First-principles data

Task: estimate the vdW-DF2 result for yttrium gallium garnet (Y3Ga5O12).
Answer: volume 12.5 Å³/atom
Measurements on Y3Ga5O12 (Ia-3d) find a volume of 11.55 Å³/atom (diffraction).

Q: What does CAM-B3LYP give for PtSe2 in P-3m1 (on the r2SCAN structure)?
A: The calculated least direct gap is 3.65 eV.

Q: What does HSE06+D3 give for monoclinic Ta-Pt compound TaPt3 in P2_1/m, No. 11?
A: The formation energy is -0.89 eV/atom.

Q: What does HSE give for filled skutterudite PrFe4P12?
A: The bulk modulus is 169 GPa.

Task: estimate the r²SCAN result for K3B6O10Br in R3m.
Answer: lattice constant a 10.114 Å and lattice constant c 8.859 Å
Experiment gives K3B6O10Br (R3m) a = 10.125, c = 8.869 Å (296 K, diffraction).

Q: What does BLYP give for cubic AlV4S8 (aluminum vanadium sulfide) in F-43m, No. 216?
A: The net magnetic moment is 0.38 μB/atom.

Q: What does optB86b-vdW give for tetragonal Ni2B (nickel boride) in I4/mcm, No. 140?
A: The lattice constant a is 4.951 Å and the lattice constant c is 4.249 Å.
In experiments on it, a = 4.99, c = 4.245 Å (CuAl2 type (C16), X-ray diffraction).

Task: estimate the B3LYP result for Th2Se5 in Pbcn.
Answer: calculated band gap 1.96 eV

Task: estimate the BEEF-vdW result for BaIrO3 in Pm-3m.
Answer: volume 13.6 Å³/atom
Experimentally, BaIrO3 (Pm-3m) has a volume of 13.79 Å³/atom (diffraction).

Task: estimate the HSEsol result for PbCu2O2 in C2/c.
Answer: volume 14.7 Å³/atom
Experiment gives PbCu2O2 (C2/c) a volume of 15.08 Å³/atom (diffraction).

Task: estimate the r²SCAN result for orthorhombic CsCu2I3 (cesium copper iodide) in Cmcm, No. 63.
Answer: lattice constant a 10.159 Å, lattice constant b 13.431 Å and lattice constant c 6.324 Å
As measured, it has a = 10.505, b = 13.147, c = 6.072 Å (diffraction, on the paper's own axes).

Q: What does optB86b-vdW give for Au in Fm-3m?
A: The volume is 17.5 Å³/atom.
As measured, Au (Fm-3m) has a volume of 16.88 Å³/atom (293 K, diffraction).

Task: estimate the PBE+D3 result for orthorhombic LaGaO3 (remark: of the electrons alone, at long wavelengths).
Answer: refractive index 2.24 and birefringence 0.0318

Task: estimate the GGA-PBE result for rock-salt CaTe in Fm-3m, No. 225.
Answer: formation energy -1.65 eV/atom
As measured, CaTe (Fm-3m) has a formation enthalpy of -63 kcal/mol.

Task: estimate the vdW-DF-cx result for monoclinic CsBa2SnS4Cl in P2_1/c, No. 14.
Answer: lattice constant a 9.958 Å, lattice constant b 8.788 Å, lattice constant c 12.427 Å and cell angle β 90.83 degrees

Task: estimate the DFT-LDA result for monoclinic V6O13 (vanadium oxide) in C2/m, No. 12.
Answer: lattice constant a 11.715 Å, lattice constant b 3.610 Å, lattice constant c 9.891 Å and cell angle β 100.88 degrees
As measured, V6O13 (C2/m) has a = 11.922, b = 3.68, c = 10.138 Å (on the paper's own axes).